Task: estimate the hybrid DFT (HSE06) result for Nb5Si4 [P63/mcm].
Answer: density of states within about 0.4 eV of the Fermi level 0.420 states/eV per atom

Q: What does hybrid DFT (HSE06) give for a Co1 Cu4 Pt1(112̄0) slab [P3̄m1, #164] (d_slab = 7.8 Å)?
A: The net magnetic moment is 0.34 μB/atom.

Q: What does LAK give for Ir8 Mn1 Re1 [P4/m, #83]?
A: The net magnetic moment is 0.36 μB/atom.

Task: estimate the DFT (r2SCAN) result for Ge4 V1 W1 [P4/mmm, #123].
Answer: lattice constant a 3.290 Å, lattice constant c 8.177 Å, density 9.853 g/cm³, mean distance to the nearest neighbour 2.650 Å and shortest distance between two atoms 2.580 Å

Q: What does rVV10 give for neutral V_Pt in Pt1 S3 Se1 Ti1 [Cm, #8] (36-atom supercell, referenced to the pure elements)?
A: The formation energy is 2.58 eV.

Task: estimate the LAK result for Ga1 Nb1 O4 [P2/c, #13] (remark: doubtful: it includes the strain energy of another functional's geometry).
Answer: formation energy -2.58 eV/atom

Q: What does BEEF-vdW give for NiSe [P-3m1]?
A: The calculated band gap is 0.00 eV.

Q: What does DFT (r2SCAN) give for neutral V_P (site 1 of 3) in Ga8 P5 Sb3 [R3, #146] (32-atom supercell, referenced to the pure elements)?
A: The formation energy is 1.64 eV.

Q: What does SOGGA give for La_Ca in Ca1 Cu1 Pd1 Zn1 [R3m, #160] (substituted fraction x = 1/8)?
A: The density of states within about 0.4 eV of the Fermi level is 0.432 states/eV per atom.

Task: estimate the DFT (LDA) result for Ag1 B1 Hg2 Se4 [I4̄, #82].
Answer: formation energy -0.12 eV/atom

Q: What does DFT (r2SCAN) give for the (010) surface of CsRbO2Cl [Cm] (7.3 Å film)?
A: The mean distance to the nearest neighbour is 2.318 Å, the distance between the film's outermost nuclei is 5.187 Å and the shortest distance between two atoms is 1.319 Å.

Q: What does DFT (r2SCAN) give for a slab model of the (100) surface of Ge1 Ir1 La1 N1 (ca. 10 Å thick, in the ordered crystal's own setting)?
A: The work function is 3.31 eV.

Task: estimate the DFT (r2SCAN) result for a Co5 Pd3(112̄0) slab [R3m, #160] (d_slab = 6.5 Å).
Answer: density of states within about 0.2 eV of the Fermi level 0.777 states/eV per atom, spin polarisation near the Fermi level -60.26 % and largest spin moment on one atom 2.231 μB

Task: estimate the DFT-PBEsol result for Al4 Cu1 Ru1 [P4/mmm, #123].
Answer: calculated band gap 0.00 eV

Task: estimate the rev-vdW-DF2 result for As1 F6 Ge6 N1 O8 [R3, #146].
Answer: mean electron effective mass 2.44 m_e

Q: What does MACE-MPA-0 (machine-learned potential) give for Al2 O3 [P2₁/c, #14]?
A: The volume is 9.8 Å³/atom.
Measurements on Al2 O3 (R-3c) find a volume of 8.49 Å³/atom (diffraction).

Task: estimate the SevenNet-0 (machine-learned potential) result for the (100) surface of Y2IrSi2 [P4/mbm] (9.7 Å film).
Answer: surface energy 1.14 J/m2

Task: estimate the AM05 result for a neutral Ag vacancy in AgCu2 [I4/mmm] (27-atom cell).
Answer: density of states within about 0.4 eV of the Fermi level 0.278 states/eV per atom

Q: What does SevenNet-l3i5 (machine-learned potential) give for a neutral Ag-on-Pd antisite in L11 PdAg [R-3m] (32-atom cell, Pd-rich)?
A: The formation energy is 0.14 eV.

Q: What does optB88-vdW give for Hf2CrN3 [Immm]?
A: The density of states within about 0.4 eV of the Fermi level is 0.333 states/eV per atom, the spin polarisation near the Fermi level is -17.60 % and the largest spin moment on one atom is 2.352 μB.

Task: estimate the r²SCAN0 result for Ag1 As2 La2 O1 [C2/m, #12].
Answer: calculated band gap 1.17 eV

Task: estimate the DFT (r2SCAN) result for a Pd5 Te1(010) slab [C2/m, #12] (d_slab = 7.9 Å).
Answer: density of states within about 0.2 eV of the Fermi level 0.646 states/eV per atom

Q: What does mBJ give for P1 Rh1 S1 [P2₁3, #198]?
A: The onset of strong absorption (10 per μm) is 2.300 eV, the reflectance at 589 nm is 43.32 %, the refractive index at 589 nm is 4.851, the extinction coefficient at 589 nm is 0.029, the refractive index at 193 nm is 1.965 and the extinction coefficient at 193 nm is 2.281.

Task: estimate the PBEsol+U result for F3 Na1 Ni1 [Cmcm, #63] (remark: not the ground state).
Answer: largest spin moment on one atom 1.829 μB
Measurements on F3 Na1 Ni1 (orthorhombic, Pnma) find an ordered moment of 2 μB (for Ni, 4.2 K).

Q: What does DFT (r2SCAN) give for TaNb2Mo4W4 [C2/m]?
A: The density of states within about 0.4 eV of the Fermi level is 0.434 states/eV per atom and the energy of mixing from TaNb2W8 and TaNb2Mo8 in the C2/m structure is -10.36 meV/atom.

Task: estimate the r²SCAN+rVV10 result for N_C (site 3 of 8) in C8 Si5 Ti3 [Pm, #6] (substituted fraction x = 1/16) (remark: doubtful: it includes the strain energy of another functional's geometry).
Answer: substitution energy -2.18 eV

Task: estimate the hybrid DFT (HSE06) result for a Co1 Fe7(100) slab [I4/mmm, #139] (d_slab = 7.9 Å).
Answer: calculated band gap 0.00 eV

Task: estimate the DFT (r2SCAN) result for RbLiBr2 [Immm] (remark: doubtful).
Answer: hole mass (harmonic mean over directions) 1.221 m_e

Q: What does DFT-PBEsol give for Pd3 Se1 Te3 [Cm, #8]?
A: The transverse speed of sound in a polycrystal is 1.762 km/s and the elastic Debye temperature is 211.5 K.

Task: estimate the DFT-PBEsol result for a Ge2 Ti2 V1(101) slab [P4/mbm, #127] (d_slab = 9.3 Å).
Answer: density of states within about 0.2 eV of the Fermi level 0.780 states/eV per atom

Task: estimate the hybrid DFT (HSE06) result for In_Sn in Ba2 Ga5 Sn1 Sr3 [P6̄m2, #187] (substituted fraction x = 1/4) (remark: doubtful).
Answer: density of states within about 0.4 eV of the Fermi level 0.303 states/eV per atom

Task: estimate the DFT-PBEsol result for MgYCu2 [Fm-3m].
Answer: formation energy -0.18 eV/atom